{"compound": "magnesium vanadium oxide MgVO2", "space_group": "I41/amd, No. 141", "method": "SOGGA11-X", "theoretical largest eigenvalue gap in the neighborhood of the Fermi level [eV]": 5.365, "theoretical HOMO-LUMO gap [eV]": 5.365, "largest on-site spin moment [μ_B]": 2.630}
{"compound": "strontium tin telluride SrSn2Te3", "space_group": "Pmc21, No. 26", "system": "neutral Sn vacancy (V_Sn) (6-fold site), 24-atom supercell", "method": "DFT-HSE06", "theoretical largest eigenvalue gap in the neighborhood of the Fermi level [eV]": 1.127, "theoretical HOMO-LUMO gap [eV]": 0.000}
{"compound": "PbZrO3 (lead zirconate)", "space_group": "Imma, No. 74", "system": "neutral O interstitial (O_i), 30-atom supercell", "method": "DFT-PBEsol", "theoretical largest eigenvalue gap in the neighborhood of the Fermi level [eV]": 1.829, "theoretical HOMO-LUMO gap [eV]": 0.110}
{"compound": "SnMgP2O8", "space_group": "C2/m, No. 12", "system": "Bi-on-Sn substitution (Bi_Sn), site fraction 1/4", "method": "DFT-HSE06", "theoretical largest eigenvalue gap in the neighborhood of the Fermi level [eV]": 3.110, "theoretical HOMO-LUMO gap [eV]": 1.036, "total magnetization of the cell [μ_B]": 1, "largest on-site spin moment [μ_B]": 0.162}
{"compound": "HfSnO4", "space_group": "Cmmm", "method": "HSEsol+SOC", "theoretical largest eigenvalue gap in the neighborhood of the Fermi level [eV]": 4.017, "theoretical HOMO-LUMO gap [eV]": 4.017}
{"compound": "Al2Ga6NP7", "space_group": "Pm, No. 6", "method": "DD-r2SCANH", "theoretical largest eigenvalue gap in the neighborhood of the Fermi level [eV]": 1.690, "theoretical HOMO-LUMO gap [eV]": 1.690}
{"compound": "γ-Ta2Ba4O9", "space_group": "P63/m, No. 176", "method": "BLYP", "theoretical largest eigenvalue gap in the neighborhood of the Fermi level [eV]": 4.169, "theoretical HOMO-LUMO gap [eV]": 4.169}
{"compound": "zinc-blende AlP", "space_group": "F-43m", "system": "Br substituting for P, 3.7% Br", "method": "DFT-HSE06", "theoretical largest eigenvalue gap in the neighborhood of the Fermi level [eV]": 2.170, "expt.": "undoped AlP (F-43m): band gap 2.45 eV (300 K, indirect)"}
{"compound": "scheelite-type BaMoO4", "space_group": "I41/a", "system": "Ni substituting for Mo, 1 in 4", "method": "DSH", "theoretical largest eigenvalue gap in the neighborhood of the Fermi level [eV]": 4.452, "theoretical HOMO-LUMO gap [eV]": 4.452, "total magnetization of the cell [μ_B]": 4, "largest on-site spin moment [μ_B]": 0.794, "expt.": "undoped BaMoO4 (scheelite, I41/a): optical gap 4.5 eV (powder, ball-milled 5 h at 500 rpm, crystallite size 24 nm, UV-Vis absorption)"}
{"compound": "sodium lead iridium hydride NaPbIrH6", "space_group": "F-43m, No. 216", "method": "v2-sregTM", "theoretical largest eigenvalue gap in the neighborhood of the Fermi level [eV]": 2.121, "theoretical HOMO-LUMO gap [eV]": 2.121}
{"compound": "ZnO", "space_group": "F-43m", "system": "Pb substituting for Zn, 1 in 16", "method": "SCAN0", "theoretical largest eigenvalue gap in the neighborhood of the Fermi level [eV]": 3.165, "theoretical HOMO-LUMO gap [eV]": 3.165, "expt.": "undoped ZnO (zinc blende, F-43m): band gap 3.27 eV"}
{"compound": "hexagonal gallium(III) sulfide", "space_group": "P61, No. 169", "system": "Pb-on-Ga substitution (Pb_Ga) (site 2 of 2), site fraction 1/12", "method": "DFT-HSE06", "theoretical largest eigenvalue gap in the neighborhood of the Fermi level [eV]": 1.645, "theoretical HOMO-LUMO gap [eV]": 0.705, "total magnetization of the cell [μ_B]": 1, "largest on-site spin moment [μ_B]": 0.247, "expt.": "undoped Ga2S3 (Cc): band gap 3.2 eV"}
{"compound": "spinel zinc cobaltite", "method": "DFT-HSE06", "theoretical largest eigenvalue gap in the neighborhood of the Fermi level [eV]": 3.293, "theoretical HOMO-LUMO gap [eV]": 3.293, "expt.": "ZnCo2O4 (Fd-3m): optical gap 2.26 eV (film, optical transmission)"}
{"compound": "cubic hafnium pyrovanadate", "space_group": "Pa-3, No. 205", "method": "HSE06+SOC", "theoretical largest eigenvalue gap in the neighborhood of the Fermi level [eV]": 4.080, "theoretical HOMO-LUMO gap [eV]": 4.080}
{"compound": "AgRb2AsS4", "space_group": "P-1, No. 2", "system": "neutral Ag vacancy (V_Ag), 32-atom supercell", "method": "rev-vdW-DF2", "theoretical largest eigenvalue gap in the neighborhood of the Fermi level [eV]": 1.510, "theoretical HOMO-LUMO gap [eV]": 0.000}
{"compound": "CsMgBr3 (cesium magnesium bromide)", "space_group": "P63/mmc, No. 194", "system": "neutral Br interstitial (Br_i), 30-atom supercell", "method": "PBE0", "theoretical largest eigenvalue gap in the neighborhood of the Fermi level [eV]": 2.698, "theoretical HOMO-LUMO gap [eV]": 2.502, "total magnetization of the cell [μ_B]": 1, "largest on-site spin moment [μ_B]": 0.344}
{"compound": "gadolinium indium oxide Gd3InO6", "space_group": "R-3, No. 148", "system": "Tl-on-In substitution (Tl_In) (site 2 of 2), site fraction 1/4", "method": "DFT-HSE06", "theoretical largest eigenvalue gap in the neighborhood of the Fermi level [eV]": 4.248, "theoretical HOMO-LUMO gap [eV]": 4.248, "total magnetization of the cell [μ_B]": 84, "largest on-site spin moment [μ_B]": 6.927}
{"compound": "Rb2AsH", "space_group": "Cmcm, No. 63", "system": "Cs-on-Rb substitution (Cs_Rb), site fraction 1/16", "method": "DD-RSH-CAM", "theoretical largest eigenvalue gap in the neighborhood of the Fermi level [eV]": 2.533, "theoretical HOMO-LUMO gap [eV]": 2.533}
{"compound": "spinel zinc gallate", "system": "Ir-on-Zn substitution (Ir_Zn), site fraction 1/4", "method": "DFT-r2SCAN", "theoretical largest eigenvalue gap in the neighborhood of the Fermi level [eV]": 1.185, "theoretical HOMO-LUMO gap [eV]": 0.647}
{"compound": "K2PbSnAs2", "space_group": "P3m1", "system": "neutral K vacancy (3-fold site), 24-atom cell", "method": "DFT-r2SCAN", "theoretical largest eigenvalue gap in the neighborhood of the Fermi level [eV]": 0.516, "theoretical HOMO-LUMO gap [eV]": 0.000}
{"compound": "Rb2NaErF6", "space_group": "Fm-3m", "system": "Lu substituting for Er, 1 in 4", "method": "PBEsol0", "theoretical largest eigenvalue gap in the neighborhood of the Fermi level [eV]": 8.108, "theoretical HOMO-LUMO gap [eV]": 8.108, "total magnetization of the cell [μ_B]": 9, "largest on-site spin moment [μ_B]": 2.956}
{"compound": "layered hexagonal MoMgN2", "system": "Au-on-Mg substitution (Au_Mg), site fraction 1/8", "method": "DD-r2SCANH", "remark": "doubtful: the moment doesn't fit the electron count, so bands are partly filled on this k-mesh", "theoretical largest eigenvalue gap in the neighborhood of the Fermi level [eV]": 0.791, "theoretical HOMO-LUMO gap [eV]": 0.000, "total magnetization of the cell [μ_B]": 0.774, "largest on-site spin moment [μ_B]": 0.241}
{"compound": "CsPdO6I", "space_group": "P312", "system": "neutral Kr interstitial, 27-atom cell", "method": "r2SCAN+rVV10", "theoretical largest eigenvalue gap in the neighborhood of the Fermi level [eV]": 1.994, "theoretical HOMO-LUMO gap [eV]": 1.994}
{"compound": "GeTi3O8", "space_group": "P2/m, No. 10", "method": "HSE03", "theoretical largest eigenvalue gap in the neighborhood of the Fermi level [eV]": 2.837, "theoretical HOMO-LUMO gap [eV]": 2.837}